crystal	space group	case	theory	remark	result	expt.
YCu3Te3	R-3, No. 148	-	r²SCAN+rVV10	-	cell volume per atom 23.4 Å3/atom	-
TaPtTe5	Cmcm, No. 63	-	r²SCAN+D4	-	exfoliation energy normalised by in-plane area 17.39 meV/Å²	-
Sc4AgCd3	P4/mmm, No. 123	-	r2SCAN	-	ΔE_f -0.31 eV/atom	-
Cu2Al2TeSe3	C2, No. 5	-	r²SCANh	-	theoretical E_g 2.08 eV	-
Ba24Sr7ZnO32	R3m, No. 160	-	r²SCAN0	-	total magnetic moment per atom 0.00 μB per atom	-
Sr3Al2O6	C2/c, No. 15	-	r2SCAN	-	total magnetic moment per atom 0.00 μB per atom	-
Fe7Al	P4/mmm	-	r2SCAN	-	maximum local magnetic moment 2.95 μ_B; spontaneous magnetization 2.21 T; modulus of the electron spin polarization P(E_F) 52 %; magnetic energy difference ΔE = E_other − E_FM (lowest-energy other order) 46.5 meV per magnetic atom	-
Mg3CdS4	Cmmm, No. 65	-	r²SCAN+rVV10	-	cell volume per atom 18.2 Å3/atom	-
Hf3Si	P4_2/n, No. 86	(110) face	r²SCAN+rVV10	-	surface energy γ 2.29 J m⁻²	-
GdV2O4	Pnma	-	HSE06	-	theoretical smallest valence-to-conduction band separation at the same k-point 1.66 eV; mass density 6.96 g/cm3; energy above the lowest-energy combination of other phases 56 meV atom⁻¹	-
KHg	P-1, No. 2	(100) face	r2SCAN	-	workfunction 2.14 eV	-
Ta2Pt3S8	Pbam, No. 55	-	r²SCAN+rVV10	-	total magnetic moment per atom 0.00 μB per atom	-
Ti8O13	R-3, No. 148	(11-23) face	r2SCAN	-	surface energy γ 0.80 J m⁻²	-
CaGeN2	R-3m	-	HSE06	-	theoretical E_g 3.08 eV	-
rhombohedral Ba2BiTaO6	-	(11-20) face	r²SCAN+rVV10	-	surface energy γ 0.75 J m⁻²	-
BaTl2Sb	P4mm, No. 99	-	r²SCAN+rVV10	-	shear modulus μ 18 GPa; tensile modulus 44 GPa	-
PbYCuS3	Pnma, No. 62	-	r2SCAN	-	bulk modulus B 59 GPa	-
BaTe2F10	C2/c, No. 15	-	r²SCAN+rVV10	-	shear modulus μ 16 GPa; tensile modulus 42 GPa	-
Ti3O4F	C2/m, No. 12	-	r2SCAN	-	shear modulus μ 69 GPa; tensile modulus 181 GPa	-
Ba12FeRu3O28	P1, No. 1	-	r2SCAN	-	maximum local magnetic moment 2.15 μ_B; spontaneous magnetization 0.10 T; magnetic energy difference ΔE = E_other − E_FM (lowest-energy other order) 6 meV per magnetic atom	-
ZrCuGeAs	P4/nmm, No. 129	-	r2SCAN	-	total magnetic moment per atom 0.00 μB per atom	-
BiInS2	P2_1/c, No. 14	no spin	r²SCAN+rVV10	-	ΔE_f -0.48 eV/atom	-
BaWTeO5F2	P2_1/c, No. 14	-	r2SCAN	-	cell volume per atom 15.3 Å3/atom	volume 15.17 Å³/atom (293 K, diffraction)
NaB3	P4/mbm, No. 127	-	HSE06	-	cell volume per atom 9.9 Å3/atom	-
HfTi2O6	C2/m, No. 12	-	DD-r²SCANH with spin-orbit coupling	-	theoretical E_g 5.18 eV	-
Cd16Zn7SnSe16S8	P1, No. 1	no spin	HSEsol	-	ΔE_f -0.75 eV/atom	-
ZrMoN2	P6_3/mmc, No. 194	(10-11) face	r2SCAN	-	workfunction 2.96 eV	-
Bi2MoO4(TeO3)2	C2/c, No. 15	-	r²SCAN+rVV10	-	bulk modulus B 58 GPa	-
Zn3In2S6	P3m1, No. 156	-	an optimally tuned hybrid (PBE-based)	-	tuned short-range exact-exchange mixing parameter 30.4 %; spread of the WF selected for tuning 2.70 Å²	-
ScRh2Sb	Fm-3m, No. 225	(331) face	r2SCAN	perhaps lowered by a distortion	surface energy γ 1.05 J m⁻²	-
Ag8Cd15Al8IrO32	I-4, No. 82	-	r2SCAN	-	bulk modulus B 91 GPa	-
Ag8Hg3Sn4TaSe16	P1	-	r²SCAN+rVV10	-	ΔE_f -0.26 eV/atom	-